Calculations on monoclinic Bi1 F8 Rb2 Sb1 [P2₁] with DFT (r2SCAN) yield an average volume per atom of 17 Å3/atom.
Calculations on orthorhombic silicon monoselenide [Cmcm] with rev-vdW-DF2 yield an average volume per atom of 21 Å3/atom.
Calculations on cubic As3 Sc4 Se1 [Pm-3m] with DFT (r2SCAN) yield an average volume per atom of 20 Å3/atom.
With r²SCAN+U+rVV10, we obtain for Co2(TeO3)Cl2 [P21/m] an average volume per atom of 16 Å3/atom.
With DFT (r2SCAN), we obtain for hexagonal Ni1 O3 Ra1 [P6₃/mmc] an average volume per atom of 13 Å3/atom.
With r²SCAN+rVV10, we obtain for monoclinic tantalum oxydichloride [C2/m] an average volume per atom of 20 Å3/atom.
With r²SCANh, we obtain for monoclinic Ag1 Au1 Li2 S2 [C2/m] an average volume per atom of 19 Å3/atom.
Calculations on tetragonal Ag1 Cu2 P1 Se4 [I-4] with DFT (r2SCAN) yield an average volume per atom of 22 Å3/atom.
With DFT (r2SCAN), we obtain for orthorhombic Ir1 Ni1 O4 [Cmmm] an average volume per atom of 10 Å3/atom.
In the lab, CuO (C2/c) shows a volume of 10.13 Å³/atom (diffraction). Calculations on trigonal copper monoxide [P3₂21] with r²SCAN+U yield an average volume per atom of 10 Å3/atom.
Calculations on NdAc3Be4O10 [P1] with DFT (r2SCAN) yield an average volume per atom of 12 Å3/atom.
With DFT (r2SCAN), we obtain for orthorhombic Re2 Ta2 V1 [Cmcm] an average volume per atom of 16 Å3/atom.
With r²SCAN+rVV10, we obtain for cubic In3 O4 [Fd-3m] an average volume per atom of 14 Å3/atom.
With r²SCAN+rVV10, we obtain for rhombohedral C1 Mo2 S2 [R-3m] an average volume per atom of 15 Å3/atom.
With r²SCANh, we obtain for rhombohedral lead zirconate titanate 50/50 [R3m] an average volume per atom of 13 Å3/atom.
With DFT (r2SCAN), we obtain for orthorhombic B2 C1 Ta3 [Cmmm] an average volume per atom of 11 Å3/atom.
With DFT (r2SCAN), we obtain for monoclinic Cu2 Hf1 Mg1 O4 [P2/m] an average volume per atom of 12 Å3/atom.
With DFT (r2SCAN), we obtain for Cd2Si3Se7S [Cm] an average volume per atom of 30 Å3/atom.
Calculations on triclinic Al2 F24 Ge4 Hg9 [P-1] with r²SCAN+D4 yield an average volume per atom of 15 Å3/atom.
Calculations on orthorhombic dialuminum tritelluride [Imm2] with r²SCAN+rVV10 yield an average volume per atom of 32 Å3/atom.
With r²SCAN+U, we obtain for KCoMn2O6 [P-31m] an average volume per atom of 13 Å3/atom.
Calculations on orthorhombic Be1 Ir1 Sb1 Se2 [Pca2₁] with r²SCAN+rVV10 yield an average volume per atom of 19 Å3/atom.
Measurements on VTe2 (C2/m) find a volume of 24.47 Å³/atom (diffraction). With r²SCAN+D4, we obtain for 2H-VTe2 [P63/mmc] an average volume per atom of 26 Å3/atom.
Calculations on orthorhombic O2 Pb1 Zn1 [Pbca] with DFT (r2SCAN) yield an average volume per atom of 15 Å3/atom.